Computed values

As measured, unstrained VC (Fm-3m) has a volume of 9.14 Å³/atom (diffraction). GFN1-xTB (tight binding) predicts that B1 VC ((001) plane strained biaxially by -0.8%) has a volume of 8.7 Å³ per atom.
PET-OMat-S (machine-learned potential) predicts that Sc2Se3 (space group Pnma) ((100) plane strained biaxially by -1%) has a volume of 21.2 Å³ per atom.
PET-OMat-S (machine-learned potential) predicts that RuCo3Si8 (space group R-3m) (+1.2% uniaxial strain along [1-100]) has a volume of 13.5 Å³ per atom.
DFT (PBE) gives GaAlAsSb (space group R3m) (+1% axial strain in the [0001] direction) a volume of 26.9 Å³ per atom.
DFT (PBE) gives RuNiGeSi (space group Pm) a volume of 13.8 Å³ per atom.
DFT (PBEsol) gives HfZr (space group P-6m2) a volume of 22.1 Å³ per atom.
DFT (PBE) gives CeAgCuGe2 (space group I-4m2) ((001) plane strained biaxially by +1%) a volume of 19.5 Å³ per atom.
PET-OMat-S (machine-learned potential) predicts that ZnIrP2 (space group R3m) has a volume of 19.3 Å³ per atom.